Formula; Symmetry; System; Theory; Remark; Result; experiment
AlBN2; No. 115; (001) in-plane biaxial strain of -3.6%; LDA (VWN); doubtful; orientationally averaged effective hole mass (harmonic average) 0.857 m_e; -
ordered Cd0.5Zn0.5S; No. 156; +1.5% strain applied along the [1-100] axis; PBE; doubtful; static dielectric constant 10.0; -
ZrGeO4; I-4m2; +4.5% biaxial strain in the (110) plane; LDA; without LO-TO splitting; ω_max(Γ) 722 cm⁻¹; unstrained ZrGeO4 (I41/a): highest zone-centre phonon = 802 cm⁻¹ (powder, Raman spectroscopy)
Mg5Cd2O7; No. 166; -; PBEsol; doubtful; orientationally averaged effective hole mass (harmonic average) 0.949 m_e; -
ordered W0.5Mo0.5O3; No. 123; -; PBE; -; volume 14.1 Å³/atom; -
sodium metaniobate (NaNbO3); No. 221; cell parameters taken from NaWO3; PW91; -; calculated bandgap energy 1.75 eV; unstrained NaNbO3 (cubic, Pm-3m): optical gap = 3.29 eV (powder, polymerised gel synthesis, UV-visible absorption)
In2AlN3; No. 36; -3% strain applied along the [010] axis; PET-OMAD-S+D3(BJ) (machine-learned potential); -; "E(ε) − E(0) 6.730 meV atom⁻¹; uniaxial tensile stress (negative in compression) -5.352 GPa"; -
ordered Ge0.5Si0.5O2; No. 65; -2% strain applied along the [100] axis; revPBE+D3(BJ); -; volume 8.6 Å³/atom; -